formula & space group & case & measured & functional & mean atomic volume [Å^3/atom] \\
\hline
monoclinic ScBiSe2Cl2 & Cm, no. 8 & - & - & r2SCAN+D3(BJ)-ATM & 28.0 \\
tetragonal InAl5 & P4/mmm, no. 123 & - & - & PET-OMAD-S (machine-learned potential) & 17.8 \\
Ta2Co & I4/mcm & -3% biaxial strain in the (001) plane & unstrained Ta2Co (I4/mcm): volume 15.49 Å³/atom (diffraction) & BEEF-vdW & 15.1 \\
tetragonal SrCu2O2 & I41/amd, no. 141 & +1% biaxial strain in the (001) plane & - & PET-OMAD-S (machine-learned potential) & 14.4 \\
zinc blende MgTe & - & -2.4% uniaxial strain along [001] & unstrained MgTe (P63mc): volume 33.00 Å³/atom (diffraction) & PBEsol & 33.2 \\
SrCd2Ge2 & I4/mmm & - & volume 24.18 Å³/atom (diffraction) & PBEsol & 23.2 \\
orthorhombic WAlO4 & Cmmm, no. 65 & - & WAlO4 (C2/m): volume 9.78 Å³/atom (diffraction) & vdW-DF3-opt2 & 10.1 \\
orthorhombic Al5PSb4 & Imm2, no. 44 & - & - & PBEsol & 27.2 \\
cubic BaSr3O4 & Pm-3m, no. 221 & at 8 GPa & - & MS-B86bl & 17.3 \\
tetragonal Cu4S3O & I-42m, no. 121 & at 7.5 GPa & - & PET-MAD-S 1.6 (machine-learned potential) & 14.4 \\
orthorhombic TaNb2Cr2Mo & Cmmm, no. 65 & - & - & PBEsol & 15.1 \\
orthorhombic Mg3STe2 & Imm2, no. 44 & - & - & PBEsol & 29.3 \\
hexagonal Pd2Si & - & - & volume 13.94 Å³/atom (diffraction) & MS1 & 13.9 \\
tetragonal Y2SiS & P4/mmm, no. 123 & - & - & r²SCAN & 23.2 \\
cubic Ge3As4 & Fd-3m, no. 227 & - & - & LAK & 23.4 \\
KNaMg2As2 & P4mm & - & - & PBEsol & 24.7 \\